First-principles data

Compound  Space group  System  Theory  Result  lab value
RhCuZn2  P4/mmm  -  DFT (r2SCAN)  atomic volume 12.9 Å^3/atom  -
Sr3Co2O5(OH)2  P-1  -  r2SCAN+rVV10  largest site-resolved magnetic moment 2.63 Bohr magnetons; magnetisation μ_0M 0.00 T  -
ordered Ga2Se0.5S2.5  Pmm2  -  G0W0 with the Wannier-Mott model (from r2SCAN)  lowest direct exciton energy (G0W0+BSE) 2.22 eV  -
AgAsS2  Pc  -  DFT-PBE  atomic volume 21.5 Å^3/atom  AgAsS2 (R-3): volume 21.44 Å³/atom (diffraction)
WOCl2  I41/amd  -  DFT (r2SCAN)  calculated E_g^dir 0.50 eV  -
MnTcBr6  P312  -  r2SCAN+U  net magnetization 0.00 μ_B/atom  -
La2ZnGe  Amm2  -  DFT (r2SCAN)  atomic volume 27.4 Å^3/atom  -
CeMoO3  R3c  -  r2SCAN+U  net magnetization 0.00 μ_B/atom  -
RbNa2Mo3As3  P21/m  no spin  DFT (r2SCAN)  calculated bandgap energy 0.10 eV  -
Na2Sn(OH)6  R-3  -  r2SCAN+rVV10  net magnetization 0.00 μ_B/atom  -
LaUIr2  R-3m  -  DFT-PBE  largest site-resolved magnetic moment 1.08 Bohr magnetons; magnetisation μ_0M 0.14 T; magnitude of the spin polarization at the Fermi level 80 %; energy of the lowest non-ferromagnetic order relative to the ferromagnetic state 5 meV per magnetic atom  -
Gd2AgAu2  I4mm  -  DFT (r2SCAN)  largest site-resolved magnetic moment 7.17 Bohr magnetons; magnetisation μ_0M 0.00 T; magnitude of the spin polarization at the Fermi level 0.0 %; energy of the lowest non-ferromagnetic order relative to the ferromagnetic state -17 meV per magnetic atom  -